Compound; Symmetry; System; Theory; V/N [Å3/atom]; measured
ordered Al0.625Ga0.375N; P-4; ε_biax = -1.2% in the (100) plane; GGA-PBE; 10.9; -
α-B6O; -; -1.5% axial strain in the [0001] direction; SCAN; 7.2; unstrained B6O (R-3m): volume 7.34 Å³/atom (diffraction)
PbCaFeTaO6; F-43m; -; GGA-PBE; 12.9; -
TaReSi; Ima2; ε_biax = +1.5% in the (100) plane; GGA-PBEsol; 14.9; -
BiGaO3; R3c; ε_biax = -0.75% in the (0001) plane; PET-OMAD-S (machine-learned potential); 11.9; -
Cs3LuBr6; Fm-3m; at 1.5 GPa; GGA-PBEsol; 40.4; -
cubic perovskite CsCdCl3; -; -; DFT-LDA; 26.6; volume 28.12 Å³/atom (diffraction)
HfSn3O8; Fmm2; under 3 GPa; GGA-PBE; 28.7; -